formula & symmetry & system & experimental value & method & remark & result \\
\hline
SnSi$_5$C$_6$ & C2, monoclinic & - & - & SevenNet-0 (machine-learned potential) & - & V/N 11 Å³/atom \\
Al & Fm-3m & - & volume = 16.41 Å³/atom (diffraction) & vdW-DF-C09 & - & V/N 17 Å³/atom \\
MgCu2 & Fd-3m & at 10 GPa & - & DFT (LDA) & - & DOS within ~0.2 eV of E$_F$ 0.404 states/eV per atom \\
V$_4$MoC$_5$ & R$\bar{3}$m, rhombohedral & at 8 GPa & - & DFT-r2SCAN & - & DOS within ~0.2 eV of E$_F$ 0.565 states/eV per atom \\
ordered Zr$_{0.25}$Ti$_{0.75}$Si$_{0.75}$Ge$_{0.25}$ & Pm, monoclinic & -1.5% biaxial strain in the (001) plane & - & DFT-PBEsol & - & longest Zr bond length in the first coordination shell 2.908 angstrom; out-of-plane strain ε$_⊥$ for the (001) orientation 1.466 % \\
PtS$_2$ & P$\bar{3}$m1, trigonal & +1.6% biaxial strain in the (0001) plane & unstrained PtS2 (P-3m1): volume = 18.26 Å³/atom (diffraction) & DFT (LDA) & - & V/N 17 Å³/atom \\
CrO$_3$ & Ama2, orthorhombic & +1.5% uniaxial strain along [001] & unstrained CrO3 (Ama2): volume = 14.71 Å³/atom (diffraction) & PET-OMAD-S+D3(BJ) (machine-learned potential) & - & V/N 14 Å³/atom \\
Ag2CO3 & P21/m & +3.6% shear strain between [100] and [010] & - & DFT-PBE & doubtful & directional harmonic mean hole mass ⟨1/m$_h$*⟩⁻¹ 1.162 m0 \\
Y4Pd4AlBi & P4/m & -3% uniaxial strain along [100] & - & DFT-PBE & - & lattice constant c 3.942 angstrom; ρ$_{calc}$ 7.604 g/cc; mean nearest-neighbour (NN) spacing 2.825 angstrom; minimum first-shell coordination distance d$_{min}$ of Y 2.861 angstrom; longest Y bond length in the first coordination shell 3.459 angstrom; average Poisson strain 1.093 % \\
B1 AlAs & - & - & - & PBEsol+D3(BJ) & - & DOS within ~0.2 eV of E$_F$ 0.372 states/eV per atom; average Fermi velocity 7.596 10⁵ m/s; ΔE relative to the ZB phase 124.4 meV per atom \\
RuSrO$_3$ & I4/mcm, tetragonal & -0.8% biaxial strain in the (100) plane & unstrained RuSrO3 (Pnma): band gap = 0 eV (a metal, no gap) & DFT-PBE & - & calculated E$_{gap}$ 0.0 eV \\
PbSi2C3 & Imm2 & +0.8% uniaxial strain along [010] & - & PET-MAD-S 1.6+D3(BJ) (machine-learned potential) & - & lowest optical phonon frequency at Γ (imaginary shown as negative) 154.7 cm^-1 \\
Ni$_3$PdGe$_4$ & Pm, monoclinic & -1% uniaxial strain along [100] & - & DFT-PBEsol & - & V/N 14 Å³/atom \\
V$_4$MoSr$_5$O$_{15}$ & C2/m, monoclinic & - & - & PBE+U & - & maximum spin magnetic moment on a single atom 1.730 μ_B \\
ordered AlSe$_{0.5}$S$_{0.5}$ & P$\bar{6}$m2, hexagonal & - & - & DFT (LDA) & without LO-TO splitting & top zone-centre optical mode 487 cm^-1 \\
Ga2Al3NAs4 & I-4m2 & - & - & DFT-PBEsol & - & effective mass of electrons 0.06 m0 \\
ordered Ta$_{0.5}$Nb$_{0.5}$N & C2, monoclinic & -3.6% uniaxial strain along [100] & - & PET-OMat-S (machine-learned potential) & - & E$_{strained}$ − E$_{unstrained}$ 25.28 meV per atom; uniaxial stress (+ tensile, − compressive) -21.28 GPa \\
gamma-Si$_3$N$_4$ & - & +2.4% biaxial strain in the (001) plane & unstrained Si3N4 (cubic spinel, Fd-3m): band gap = 4.8 eV (powder, soft X-ray absorption and emission spectroscopy) & HSE06@PBE & - & calculated E$_{gap}$ 4.2 eV \\
MnCr$_2$Sb$_3$ & P$\bar{3}$m1, trigonal & +0.5% biaxial strain in the (0001) plane & - & SevenNet-l3i5 (machine-learned potential) & - & V/N 20 Å³/atom \\
TiAlPbLaO$_6$ & F$\bar{4}$3m, cubic & +1% uniaxial strain along [001] & - & HSEsol & - & calculated E$_{gap}$ 3.8 eV \\
6H-TiBaO$_3$ & - & - & TiBaO3 (tetragonal, P4mm): smallest direct gap = 3.05 eV (single crystal, 298 K, from k^2 extrapolation, optical absorption edge) & DFT-PBE & - & calculated direct gap E$_g$,dir 1.833 eV \\
NiSe & P42/mmc & -1.5% uniaxial strain along [001] & - & DFT-PBEsol & - & average Fermi velocity 2.398 10⁵ m/s; E$_{strained}$ − E$_{unstrained}$ 0.849 meV per atom; uniaxial stress (+ tensile, − compressive) -1.360 GPa \\
orthorhombic Gd2GeSi & Amm2 & - & - & PET-OMat-S (machine-learned potential) & - & V/N 23 Å³/atom \\
NiPdFe & Imm2, orthorhombic & -3% uniaxial strain along [010], other dimensions held & - & DFT (LDA) & - & magnetization M 1.2 μB/atom \\